formula	space group	system	functional	remark	result	observed
AlIn₂P₃	#164	Va_In× defect, 24-atom cell, from the pure elements	DFT-PBE	-	E_f 1.89 eV	-
YAlSi	Cmcm	-	DFT-PBEsol	-	unit-cell edge length a 3.978 Å; b-axis length 10.19 Å; c lattice constant 5.671 Å; mass per unit volume 4.159 g/cm3; nearest-neighbor distance averaged over all atoms 2.725 Å; shortest interatomic distance 2.643 Å	a = 3.995, b = 10.298, c = 5.708 Å (diffraction, on the paper's own axes)
GeSi₂N₄	#122	Si_Ge× defect, 28-atom cell	revTPSS	-	theoretical largest energy gap near the Fermi level 3.204 eV; theoretical energy separation between the highest filled and lowest empty states 3.204 eV	-
Ru₃Rh	#187	-	DFT-PBEsol	-	DOS within ~0.4 eV of E_F 0.897 states/eV per atom	-
In₇AlP₃As₂Sb₃	#6	-	DFT-r2SCAN	-	E_mix (ref. In₈P₃As₂Sb₃ and Al₈P₃As₂Sb₃, both Pm) -1.201 meV/atom	-
3C-Ag	-	-	DFT (LDA)	-	bulk elastic modulus 139 GPa	bulk modulus 100 GPa (approximate value)
TaWMo2	Fm-3m	(110) surface, 4.5 Å film	DFT-PBEsol	-	work function φ 4.52 eV	-
half-Heusler CoMnSb	#216	-	MACE-MPA-0 (machine-learned potential)	-	V/N 16.8 Å³/atom	-
B2 AgSc(110)	#221	9.6 Å film	PW91	-	work function φ 3.60 eV	-
Hg₃CdI₅Br₃	#25	-	PBE+D3(BJ)	doubtful	hole effective mass m_h* harmonically averaged over directions 0.548 m_0	-
BN	#187	Bᵢ× defect, 36-atom cell	B3LYP	-	theoretical largest energy gap near the Fermi level 2.097 eV; theoretical energy separation between the highest filled and lowest empty states 2.097 eV; total magnetization of the cell 1 μ_B; maximum spin magnetic moment on a single atom 0.279 μ_B	undoped BN (P-6m2): optical gap 6.04 eV (deep-UV cryogenic micro-photoluminescence of the exciton)
Al₂CS(11-20)	#160	3.4 Å film	DFT-PBEsol	-	CBM depth below vacuum 3.05 eV	-
AlGa₄As₅	#8	Va_As× defect (site 1 of 5), 30-atom cell	PBE+D3	-	theoretical largest energy gap near the Fermi level 0.529 eV; theoretical energy separation between the highest filled and lowest empty states 0.000 eV	Al0.2Ga0.8As (alloy, F-43m): band gap 1.76 eV (film, low temperature, -400 mV bias, photocurrent onset)
PbSiCTe	#160	-	PET-OMat-S (machine-learned potential)	doubtful: it includes the strain energy of another functional's geometry	formation enthalpy 0.58 eV/atom	-
SnMgO₂	#6	Al_Mg defect (site 2 of 3), 1 in 6	r2SCAN+D3(BJ)	-	theoretical energy separation between the highest filled and lowest empty states 0.000 eV	-
KBr	Pm-3m	Te substituting for Br, 1 in 16	DFT-PBEsol	-	total magnetization of the cell 1 μ_B; maximum spin magnetic moment on a single atom 0.558 μ_B	-